Formula, Space group, Case, Functional, Remark, Result, expt.
VTiO4(010) slab, No. 65, 6.5 Å thick, PBEsol, -, density of states within about 0.2 eV of the Fermi energy 0.252 states/eV per atom; spin polarization near the Fermi level 98.02 %; max. atomic spin moment ms 0.723 Bohr magnetons, -
zinc-blende Si0.5Ge0.5(110) slab, -, "slab thickness 5.9 Å, H-passivated", r2SCAN, -, electron affinity (EA) 3.06 eV, -
L12 Ni3Mn(111) slab, No. 221, 8.1 Å thick, PBEsol, -, workfunction 4.94 eV, -
CdI2-type platinum dioxide, -, "freestanding sheet, number of layers: 4", r²SCAN+D3(BJ), -, ⟨dNN⟩ 2.034 Å; thickness t measured between outermost atomic centres 14.22 Å; mean layer spacing 4.112 Å, -
silicon disulfide (SiS2), No. 137, "freestanding sheet, 1 ML", PBE+D3(BJ), -, valence band maximum below the vacuum level 5.51 eV, -
β-mercury sulfide, -, -, HSE06, "doubtful: the run may have ended in a false, metastable or unconverged electronic or spin state", calculated bandgap 0.00 eV, "HgS (F-43m): optical gap 0.54 eV (film, absorption edge from transmission and reflection)"
W4Te5Se3, -, sheet, PBEsol, -, ⟨dNN⟩ 2.604 Å; thickness t measured between outermost atomic centres 3.764 Å; a-axis lattice constant 6.817 Å; b 11.78 Å; avg. distance from Te to its 3 NNs 2.712 Å; avg. distance from Se to its 3 NNs 2.531 Å, -
Janus PtSSe, -, "freestanding sheet, number of layers: 3", PBE+D3(BJ), doubtful, workfunction 4.32 eV, -
CsKGe2I6, R3m, -, r2SCAN, -, cell volume per atom 44.5 Å³/atom, -
Pd3TaTi2Si2Ge, No. 6, -, r2SCAN, -, avg. distance from Ge to its 9 NNs 2.645 Å; avg. distance from Si to its 9 NNs 2.576 Å, -
Zn5S2Se2Te, R3m, "(11-20) surface, 6.0 Å film", PBE, -, electron affinity (EA) 3.10 eV, -
3C-SiC, F-43m, "neutral C vacancy, 54-atom cell", r2SCAN, "doubtful: the moment doesn't fit the electron count, so bands are partly filled on this k-mesh", calculated largest energy gap near the Fermi level 1.424 eV; calculated ε(lowest unoccupied) − ε(highest occupied) 0.000 eV, "undoped SiC (β (cubic, diamond-type), F-43m): band gap 2.2 eV"
diamond-cubic Ge, Fd-3m, -, PET-OMat-S (machine-learned potential), -, cell volume per atom 24.0 Å³/atom, "volume 22.64 Å³/atom (298 K, diffraction)"
AlGa2P3(100) slab, No. 119, 5.8 Å thick, HSE06@PBE, -, calculated bandgap 1.08 eV, -
Al2Ga2SbAs3, No. 38, "neutral arsenic-on-antimony antisite defect, 48 atoms per supercell", PBE0@PBE, -, calculated largest energy gap near the Fermi level 1.879 eV; calculated ε(lowest unoccupied) − ε(highest occupied) 1.879 eV, -
ordered Hf0.5Zr0.5Se2, No. 12, "freestanding sheet, 1 ML", rev-vdW-DF2, doubtful: it includes the strain energy of another functional's geometry, heat of formation -1.29 eV atom⁻¹, -
NbTiO4(100) slab, No. 65, 13.2 Å thick, PBE, doubtful: it includes the strain energy of another functional's geometry, surface energy σ 0.48 J/m^2, -
MgLi2C2O6, No. 2, -, PBEsol, -, a-axis lattice constant 4.696 Å; b 4.697 Å; length of lattice vector c 5.899 Å; crystal density 2.626 g/cm3; ⟨dNN⟩ 1.488 Å; avg. distance from Li to its 3 NNs 1.968 Å, -
ordered W0.5Mo0.5Te2, No. 59, "freestanding sheet, number of layers: 4", r²SCAN+rVV10, -, valence band maximum below the vacuum level 4.90 eV, -
InGaSSe, R3m, "sheet, 2 layers", PBE0@PBE, doubtful, valence band maximum below the vacuum level 6.96 eV, -
rock-salt ZrC, Fm-3m, "(001) surface, 9.4 Å film", PET-MAD-S 1.6 (machine-learned potential), -, surface energy σ 1.83 J/m^2, ZrC (Fm-3m): mean surface energy 0.9 J/m²
Sb2SeTe2, R3m, "sheet, 1 layer", HSE06@PBE, doubtful, electron affinity (EA) 4.34 eV, -
NbKS2, No. 194, -, PBE, doubtful: it includes the strain energy of another functional's geometry, heat of formation -1.30 eV atom⁻¹, -
Ga3AsN2, Cmc21, "neutral F interstitial, 36-atom cell", PBEsol, doubtful, calculated largest energy gap near the Fermi level 0.446 eV, -
SnFe3, No. 225, -, SevenNet-0 (machine-learned potential), without LO-TO splitting, highest phonon wavenumber at q = 0 (without LO–TO splitting) 182 cm^-1, -
GaInLa2O6, No. 148, -, PBEsol, -, cell volume per atom 12.8 Å³/atom, -
Ga2Al4Se3S3, -, freestanding sheet, LDA, doubtful, CBM effective mass 0.49 m_e, -
In2AlGaTe4, P3m1, -, rev-vdW-DF2, -, CBM effective mass 0.27 m_e, -
WTaN2(100) slab, No. 44, 8.7 Å thick, PBEsol, -, density of states within about 0.2 eV of the Fermi energy 0.357 states/eV per atom, -
Bi3Ag4Li8Sb, No. 215, -, r2SCAN, -, heat of formation -0.42 eV atom⁻¹, -
BiTi2LaO6, No. 25, -, MACE-MPA-0 (machine-learned potential), -, cell volume per atom 14.5 Å³/atom, -
Ag3NaGe2S6, No. 1, -, rSCAN, doubtful: it includes the strain energy of another functional's geometry, "E_mix (ref. Ag2GeS3 and Na2GeS3, both Cmc21) 6.692 meV/atom", -